Calculated properties

r2SCAN+rVV10 run on tellurobismuthite (Bi2Te3) finished: lattice thermal conductivity κa at 300 K from r2SCAN BTE calculations = 2.20 W m⁻¹ K⁻¹, κph(300 K) parallel to b from the Peierls–Boltzmann equation at the r²SCAN level = 2.20 W m⁻¹ K⁻¹, phonon thermal conductivity along the c axis at 300 K from r2SCAN Boltzmann transport calculations = 0.74 W m⁻¹ K⁻¹, Λ at κ_cum/κL = 0.5 (r2SCAN phonon BTE, 300 K) = 23.4 nm, r2SCAN-BTE orientationally averaged lattice thermal conductivity at 300 K in the isotopically pure limit = 1.73 W m⁻¹ K⁻¹, r2SCAN BTE 4ph share of heat-carrying phonon scattering at T = 300 K = 9.0 %; vs measured: thermal conductivity = 1.1 W/(m K) (in the basal plane, 295 K, less the electrons' part), thermal conductivity = 0.7 W/(m K) (along c, 300 K, lattice part)
HSE06 hybrid DFT run on SrHgS2 in R-3m, no. 166 finished: magnetization M = 0.0 μB/atom